{"compound": "sphalerite (ZnS)", "method": "PBEsol", "Hill shear modulus [GPa]": 34.52, "VRH Young's modulus [GPa]": 90.41, "elastic stiffness c11 [GPa]": 106.7, "elastic stiffness c12 [GPa]": 65.34, "elastic stiffness c44 [GPa]": 48.63, "highest zone-center phonon frequency of the computed cell [cm⁻¹]": 323.2, "measured": "shear modulus = 33 GPa (cubic, polycrystal, 293 K, isotropic average from single-crystal data), Young's modulus = 74.5 GPa (Cleartran grade), C11 = 107.9 GPa (cubic, single crystal, 298 K), C12 = 66.6 GPa (zincblende), C44 = 46.13 GPa (β, single crystal)"}
{"compound": "Co2P", "space_group": "Fm-3m", "method": "PBEsol", "Fermi velocity averaged over the Fermi surface [10⁵ m/s]": 4.983, "Hill shear modulus [GPa]": 117.3, "VRH Young's modulus [GPa]": 304.1, "elastic stiffness c11 [GPa]": 468.2, "elastic stiffness c12 [GPa]": 137.8, "elastic stiffness c44 [GPa]": 93.09}
{"compound": "NbAs", "space_group": "I41md", "system": "external pressure of 2.5 GPa", "method": "PBEsol", "Hill shear modulus [GPa]": 98.08, "VRH Young's modulus [GPa]": 250.8, "elastic stiffness c11 [GPa]": 305.4, "elastic stiffness c12 [GPa]": 166.3, "elastic stiffness c13 [GPa]": 131.9, "elastic stiffness c33 [GPa]": 246.5}
{"compound": "hexagonal diamond Si", "space_group": "P63/mmc", "method": "PET-OMAD-S (machine-learned potential)", "remark": "without LO-TO splitting", "highest-frequency Γ mode without LO–TO splitting [cm⁻¹]": 500, "measured": "highest zone-centre phonon = 516 cm⁻¹ (4-layer polytype, powder, Raman at room temperature)"}
{"compound": "fluorite-type CuAl2", "method": "PBEsol", "elastic stiffness c44 [GPa]": 66.77, "isotropic Poisson ratio (VRH)": 0.263, "longitudinal sound velocity vl (polycrystalline) [km s⁻¹]": 6.684, "isotropic aggregate VS [km s⁻¹]": 3.793, "Debye temperature from elastic constants [K]": 502.5, "measured": "CuAl2 (I4/mcm): Poisson's ratio = 0.34, Debye temperature = 402 K (single crystal, from elastic constants, pulse-echo-overlap elastic constants at 4.2 K)"}
{"compound": "cubic CdS", "space_group": "F-43m", "system": "external pressure of 2 GPa", "method": "PBEsol", "lattice parameter a [Å]": 5.765, "density [g cm⁻³]": 5.008, "mean NN distance [Å]": 2.496, "distance from cadmium to the closest atom in its first coordination shell [Å]": 2.496, "maximum first-shell bond length around cadmium [Å]": 2.496, "volume change [%]": -2.956, "measured": "CdS (sphalerite, F-43m) at ambient pressure: density = 4838 kg/m³; CdS (zincblende, F-43m) at ambient pressure: a = 5.82 Å (synthetic)"}
{"compound": "AuIn2", "space_group": "Fm-3m", "system": "-0.5% uniaxial strain along [001]", "method": "PBEsol", "phonon contribution to the basal-plane electrical resistivity at room temperature [μΩ-cm]": 7.711, "phonon contribution to the c-axis resistivity at room temperature [μΩ-cm]": 7.838, "EPC constant λ": 0.391, "mean free path le of conduction electrons at room temperature [nm]": 15.34, "measured": "unstrained AuIn2 (Fm-3m): resistivity = 8 μΩ cm (295 K, quoted from Jan et al.), resistivity = 6.3 μΩ cm (273 K)"}
{"compound": "zinc-blende GaSb", "space_group": "F-43m", "system": "-0.75% biaxial strain in the (110) plane", "method": "PBEsol", "Debye temperature from elastic constants [K]": 256.4, "measured": "unstrained GaSb (F-43m): Debye temperature = 265 K"}
{"compound": "BaAgSb", "space_group": "P63/mmc", "method": "PBEsol", "elastic stiffness c44 [GPa]": 26.91, "isotropic Poisson ratio (VRH)": 0.243, "longitudinal sound velocity vl (polycrystalline) [km s⁻¹]": 3.526, "isotropic aggregate VS [km s⁻¹]": 2.054, "Debye temperature from elastic constants [K]": 217.6}
{"compound": "CsAu3Te2", "space_group": "P-3m1", "method": "PET-OMat-S (machine-learned potential)", "Hill shear modulus [GPa]": 2.03, "VRH Young's modulus [GPa]": 5.43, "elastic stiffness c11 [GPa]": 9.30, "elastic stiffness c12 [GPa]": 5.47, "elastic stiffness c13 [GPa]": 4.39, "elastic stiffness c33 [GPa]": 5.60}
{"compound": "YAg2In", "space_group": "Fm-3m", "method": "PET-OMAD-S (machine-learned potential)", "remark": "without LO-TO splitting", "highest-frequency Γ mode without LO–TO splitting [cm⁻¹]": 163}
{"compound": "Hf3ZrN4", "space_group": "P-6m2", "method": "PBEsol", "average volume per atom [Å^3/atom]": 11.5}
{"compound": "SnSi5", "space_group": "I-4m2", "system": "(001) plane strained biaxially by +3%, remaining dimensions unchanged", "method": "B3LYP", "calculated E_gap [eV]": 1.54}
{"compound": "antifluorite Li2S", "method": "PBE", "longitudinal sound velocity vl (polycrystalline) [km s⁻¹]": 7.182, "isotropic aggregate VS [km s⁻¹]": 4.487, "Debye temperature from elastic constants [K]": 590.5}
{"compound": "Na4I3Br", "space_group": "Pm-3m", "method": "PET-OMAD-S (machine-learned potential)", "isotropic aggregate VS [km s⁻¹]": 1.608, "Debye temperature from elastic constants [K]": 168.8}
{"compound": "YB6", "space_group": "Pm-3m", "method": "r2SCAN", "average volume per atom [Å^3/atom]": 9.8}